Simulation summary

crystal & symmetry & case & measured & functional & remark & result \\
\hline
HfGeO$_4$ & P$\bar{4}$m2, No. 115 & - & - & DFT-PBEsol & doubtful & reciprocal of the direction-averaged inverse hole effective mass 1.634 m_e \\
TaMoS$_3$Se & P3m1, No. 156 & - & - & r2SCAN+D3(BJ) & - & lattice parameter a 3.281 Å; unit-cell edge length c 12.41 Å; crystallographic density D$_x$ 6.490 g/cm3; average nearest-neighbour interatomic distance 2.455 Å; minimum distance from S to its nearest neighbors 2.415 Å; largest S–ligand distance in the first coordination shell 2.458 Å \\
TaF$_5$ & I4/m, No. 87 & - & TaF5 (C2/m): volume = 14.23 Å³/atom (diffraction) & PBE+D3(BJ) & doubtful & average volume per atom 15.2 Å3/atom \\
Hf$_2$Ti$_3$VN$_6$ & Cm, No. 8 & uniaxially strained by +1% along [001] & - & DFT-r2SCAN & - & calculated E$_g$ 0.00 eV \\
Zn$_8$S$_5$Se$_3$ & P3m1, No. 156 & +3% biaxial strain parallel to (0001) & - & DFT-PBEsol & - & lattice parameter a 3.977 Å; unit-cell edge length c 24.81 Å; crystallographic density D$_x$ 4.497 g/cm3; average nearest-neighbour interatomic distance 2.364 Å; minimum distance from S to its nearest neighbors 2.322 Å; largest S–ligand distance in the first coordination shell 2.393 Å \\
Zr$_4$AgCu & C2/m, No. 12 & +0.75% biaxial strain parallel to (010) & - & DFT (LDA) & - & DOS near E$_F$ (about ±0.2 eV) 0.702 states/eV per atom \\
delafossite AgTaN$_2$ & - & +1% biaxial strain in (11$\bar{2}$0), no Poisson relaxation & - & DFT-PBE & doubtful & CBM effective mass 0.35 m_e \\
HfSiO$_4$ & Ima2, No. 46 & - & HfSiO4 (I41/amd): formation enthalpy = -2050 kJ/mol (powder, 298 K, drop solution calorimetry) & MACE-MPA-0 (machine-learned potential) & - & formation enthalpy -3.15 eV atom⁻¹ \\
Ga$_2$AlN$_3$ & P6$_3$mc, No. 186 & - & - & WC & - & configurational energy relative to the ordered P3m1 structure containing 33% unlike pairs -0.036 meV/atom \\
Ba2MnMoO6 & Fm-3m & +4.5% biaxial strain in the (001) plane & unstrained Ba2MnMoO6 (Fm-3m): volume = 13.62 Å³/atom (diffraction) & MACE-MPA-0+D3(BJ) (machine-learned potential) & - & average volume per atom 14.9 Å3/atom \\
Cs$_2$SiCl$_2$F$_4$ & I4/mmm, No. 139 & +1% biaxial strain in (110), no Poisson relaxation & - & vdW-DF-C09 & - & CBM effective mass 0.57 m_e \\
NaInPI & R3m, No. 160 & - & - & optB88-vdW & - & reciprocal of the direction-averaged inverse hole effective mass 0.326 m_e \\
hexagonal close-packed Al & - & -2.4% biaxial strain in (0001), no Poisson relaxation & - & SevenNet-l3i5 (machine-learned potential) & - & energy relative to the unstrained structure 12.68 meV/atom; mean in-plane normal stress in the tension-positive convention -5.536 GPa \\
Li$_2$HfMoO$_6$ & R3, No. 146 & -0.8% biaxial strain parallel to (0001) & - & DFT-PBEsol & - & strain perpendicular to the (0001) plane 0.209 % \\
LiPbGe & P6$_3$/mmc, No. 194 & - & - & AM05 & - & formation enthalpy -0.03 eV atom⁻¹ \\
AlB$_3$N$_4$ & Imm2, No. 44 & at a pressure of 1 GPa & - & GFN1-xTB (tight binding) & doubtful: it relaxed to a cell whose proportions differ from the given one's by over 8% & CBM effective mass 1.33 m_e \\
ilmenite-type CdTiO$_3$ & - & -2% biaxial strain parallel to (0001) & unstrained CdTiO3 (R-3): highest zone-centre phonon = 694 cm⁻¹ (powder, Raman spectroscopy) & DFT-PBEsol & without LO-TO splitting & ω$_{max}$(Γ) 698 cm-1 \\
thortveitite-type Cd2As2O7 & C2/m & -3.6% uniaxial strain along [001], other dimensions held & - & DFT-PBEsol & - & average nearest-neighbour interatomic distance 1.788 Å; minimum distance from Cd to its nearest neighbors 2.207 Å; largest Cd–ligand distance in the first coordination shell 2.308 Å \\
CoNiB$_2$ & Pmn2$_1$, No. 31 & uniaxially strained by -1.5% along [100] & - & LAK & - & DOS near E$_F$ (about ±0.2 eV) 0.398 states/eV per atom \\
Cs$_3$Cl$_2$Br & Immm, No. 71 & uniaxially strained by -2.4% along [100] & - & DFT-r2SCAN & - & calculated E$_g$ 5.07 eV \\
W5Mo2N7 & P-6m2 & - & - & MS2 & - & DOS near E$_F$ (about ±0.4 eV) 0.528 states/eV per atom \\
MoCTe & Cmc2$_1$, No. 36 & - & - & DFT-PBE & - & DOS near E$_F$ (about ±0.2 eV) 0.526 states/eV per atom \\
vacancy-ordered double perovskite Cs$_2$TeI$_6$ & - & - & - & DFT-PBE & - & shear modulus (VRH average) 6.30 GPa; Young's modulus E in the Hill approximation 16.38 GPa; elastic modulus C$_{11}$ 19.49 GPa; elastic modulus C$_{12}$ 10.71 GPa; elastic modulus C$_{44}$ 8.03 GPa \\
Ba2TiNbO6 & P4/mmm & at 10 GPa & - & DFT-PBEsol & - & DOS near E$_F$ (about ±0.2 eV) 0.184 states/eV per atom \\